Computed values

Q: What does HSE06@PBE give for the SrBaF4 (11-20) surface in No. 166 (6.5 Å thick film)?
A: The calculated band gap is 7.17 eV.

Task: estimate the RPBE result for Ga5P4Sb in Cm.
Answer: calculated band gap 0.00 eV

Task: estimate the BLYP result for the (001) surface of LiCd in Fd-3m (11.3 Å film).
Answer: calculated band gap 0.00 eV

Q: What does rev-vdW-DF2 give for the copper germanium telluride (100) surface in No. 44 (8.5 Å thick film)?
A: The calculated band gap is 0.00 eV.

Q: What does HSE06@PBE give for the (10-10) surface of NaLi2H3 in P-3m1 (7.9 Å film)?
A: The calculated band gap is 3.01 eV.

Q: What does HSE06@PBE give for the GeSiO4 (010) surface in No. 9 (13.3 Å thick film)?
A: The calculated band gap is 3.23 eV.

Q: What does HSE06@PBE give for Ca2NH in P-3m1?
A: The calculated band gap is 2.79 eV.

Task: estimate the DFT (PBE) result for the FeCeSi (100) surface in No. 129 (4.0 Å thick film).
Answer: calculated band gap 0.17 eV

Q: What does LDA (VWN) give for a sheet of GeSb2SeTe3 in R3m (1 layer)?
A: The calculated band gap is 0.22 eV.

Task: estimate the mBJ result for CdZnSnO4 in Pmc21.
Answer: calculated band gap 2.32 eV

Task: estimate the PBE0@PBE result for the rock-salt lithium hydride (001) surface (22.1 Å thick film).
Answer: calculated band gap 3.89 eV

Task: estimate the DFT-LDA result for SnBiSbTe4 in R3m.
Answer: calculated band gap 0.19 eV

Q: What does DFT (PBEsol) give for Sn3La5I in No. 193?
A: The calculated band gap is 0.00 eV.

Q: What does WC give for SiSeS in No. 24?
A: The calculated band gap is 2.35 eV.

Task: estimate the PBEsol+D3 result for CaAl2Si2 in P-3m1.
Answer: calculated band gap 0.00 eV
Measurements on it find a band gap of 0 eV (CaAl2Si2 type, a metal, no gap).

Q: What does r2SCAN+rVV10 give for the CoLiF4 (010) surface in No. 14 (7.2 Å thick film) (remark: not the ground state)?
A: The calculated band gap is 1.15 eV.

Q: What does r2SCAN meta-GGA give for the LiC (100) surface in No. 71 (5.4 Å thick film)?
A: The calculated band gap is 3.81 eV.

Task: estimate the HSE06@PBE result for the wurtzite SiGe (11-20) surface in No. 186 (7.8 Å thick hydrogen-passivated film).
Answer: calculated band gap 2.33 eV
When Si0.5Ge0.5 (alloy, amorphous) is measured, the optical gap is 1.45 eV (film, hydrogenated a-Si,Ge:H, about 50 at.% Ge, glow discharge, Tauc plot).

Q: What does HSE06@PBE give for the ZnCdSe2 (11-20) surface in No. 156 (4.1 Å thick film)?
A: The calculated band gap is 3.30 eV.
When bulk ZnCdSe2 (alloy, F-43m) is measured, the band gap is 2.1 eV (experimental value quoted from Adachi's 2009 compilation).

Q: What does rev-vdW-DF2 give for a (001) film of Ta2NbGe6 (about 14 Å thick ({0001} on the underlying hexagonal axes), with W for the outermost Ta)?
A: The calculated band gap is 0.00 eV.

Q: What does DFT-LDA give for the (10-10) surface of Cs2ClI in R-3m (10.1 Å film)?
A: The calculated band gap is 3.09 eV.

Task: estimate the DFT (PBEsol) result for diamond cubic silicon.
Answer: calculated band gap 0.47 eV
When it is measured, the band gap is 1.12 eV (cubic, 298 K).

Q: What does r2SCAN meta-GGA give for the (100) surface of NbSiAs in P4/nmm (3.5 Å film)?
A: The calculated band gap is 0.00 eV.
In experiments on bulk NbSiAs (P4/nmm), the band gap is 0 eV (a metal, no gap).

Task: estimate the LAK result for Pd4As3PBr4 in No. 1 (remark: doubtful: the gap is so narrow that the bands may be crossed or inverted).
Answer: calculated band gap 0.09 eV